Crystal	Space group	Case	Theory	Remark	Result	experiment
KScTi2O6	Amm2	-	r²SCAN0	-	calculated E_g 4.97 eV	-
RuCo2Ni2Si10	R3m	-	DFT (LDA)	-	N(E) within ~0.4 eV of E_F 0.289 states/eV per atom	-
LuSc2N3	Immm	uniaxially strained by +2.4% along [001]	MACE-MPA-0 (machine-learned potential)	-	mean atomic volume 12.4 A^3/atom	-
ordered NbWS1.5Se2.5	P3m1	-	optB86b-vdW	doubtful: it includes the strain energy of another functional's geometry	ΔE_f -0.82 eV per atom	-
ordered Sn0.5Si0.25Ge0.25O2	Cmmm	under 8 GPa pressure	DFT (LDA)	-	m_e* 0.25 mₑ	-
FeB	Pnma	(001) plane strained biaxially by -1%	DFT-PBEsol	-	distance from B to its farthest first-shell neighbor 1.785 Å; ε_⊥ (normal to the (001) plane) 0.847 %	-
BaSrTi2O6	P4mm	-	DFT-HSE06	-	calculated E_g 3.29 eV	BaSrTi2O6 (alloy, Pm-3m): band gap 3.46 eV (film, optical absorption edge)
SmCo9Si4	I4/mcm	-	DFT-PBE	-	mean atomic volume 12.2 A^3/atom	volume 12.45 Å³/atom (diffraction)
LaBi2FeO6	R3	-	DFT-PBE	-	mean atomic volume 15.7 A^3/atom	-
ScMn6Sn4Ge2	P6/mmm	-	PET-OMat-S (machine-learned potential)	-	mean atomic volume 16.2 A^3/atom	-
Hf3Si3P8	C2	-	DFT-r2SCAN	-	ΔE_f -0.44 eV per atom	-
TlNa2	P6/mmm	-	PW91	without LO-TO splitting	highest phonon wavenumber at q = 0 (without LO–TO splitting) 181 cm^-1	-
B2NP	P-6m2	-	PBE+D3(BJ)	-	lattice constant a 2.913 Å; unit-cell parameter c 6.543 Å; mass per unit volume 2.300 g/cm3; average distance from each atom to its closest neighbor 1.682 Å	-
ScGa3N4	P-6m2	at 4.5 GPa	GW (G₀W₀@PBE)	-	calculated lowest direct band-gap energy E_dir 1.918 eV	-
LaMnZn2	P4/mmm	-	SCAN	-	N(E) within ~0.2 eV of E_F 0.669 states/eV per atom; DOS spin polarization near E_F -9.62 %; largest local spin magnetic moment μ_spin 3.869 μ_B	-
NbAl	P4/mmm	-	DFT-PBE	-	mean atomic volume 16.8 A^3/atom	-
Pd3Ag3Sn2	Pmm2	-2.4% biaxial strain in the (100) plane	rSCAN	-	N(E) within ~0.2 eV of E_F 0.361 states/eV per atom; average in-plane normal stress (+ tensile, − compressive) -4.728 GPa	-
Sc2V2GeSi	P4mm	-2% uniaxial strain along [100]	DFT-PBE	-	calculated E_g 0.00 eV	-
PbTi2SnS6	P4/mmm	-	DFT-PBEsol	-	mean atomic volume 20.7 A^3/atom	-
ordered Si1.5Ge0.5C	P3m1	under 1.5 GPa pressure	DFT (LDA)	-	mean atomic volume 13.0 A^3/atom	-
Ba2ZrTiO6	P4/mmm	+2% biaxial strain in the (001) plane, other dimensions held	DFT-PBE	-	average in-plane normal stress (+ tensile, − compressive) 6.676 GPa	-
ordered In0.25Ga0.25Al0.5N	P-42m	(100) plane strained biaxially by +1.5%	DFT (LDA)	-	mean atomic volume 11.7 A^3/atom	-
Ru	Fm-3m	-	MS2	-	mean atomic volume 13.3 A^3/atom	Ru (P63/mmc): volume 13.55 Å³/atom (diffraction)
MoCo	P4/mmm	-	DFT-r2SCAN	-	mean atomic volume 12.7 A^3/atom	-
ordered ZnS0.5Se0.5	P3m1	-	PBE0@PBE	-	calculated lowest direct band-gap energy E_dir 3.317 eV	-
double perovskite Sr2MgMoO6	I4/m	uniaxially strained by +2.4% along [100]	DFT-PBEsol	-	lowest zone-center optical phonon frequency (negative if imaginary) -64.43 cm^-1	-
In5AlN6	R3	-	DFT-PBEsol	-	calculated lowest direct band-gap energy E_dir 0.256 eV	-
Pb2SnHfO6	R3m	-	PBE0	-	calculated lowest direct band-gap energy E_dir 5.148 eV	-
Ga3AlO6	R3	-	RPBE	-	calculated lowest direct band-gap energy E_dir 3.713 eV	Al0.5Ga1.5O3 (alloy, monoclinic beta, C2/m): band gap 5.15 eV (film, XPS energy loss onset)
SiSe2	C2	(001) plane strained biaxially by +1%	DFT-PBEsol	-	m_h* (harmonic average over directions) 1.167 mₑ; strain energy 0.993 meV per atom; average in-plane normal stress (+ tensile, − compressive) 0.585 GPa	-
WFe2 Laves phase	-	-	DFT-PBEsol	doubtful	mass per unit volume 13.90 g/cm3; average distance from each atom to its closest neighbor 2.417 Å; lattice constant a 4.618 Å; unit-cell parameter c 7.647 Å; ⟨d⟩ from the W site to its 16 NNs 2.748 Å	a = 4.727, c = 7.704 Å
PtNi3Cu2Al4	P3m1	-	DFT-r2SCAN	-	N(E) within ~0.2 eV of E_F 0.495 states/eV per atom	-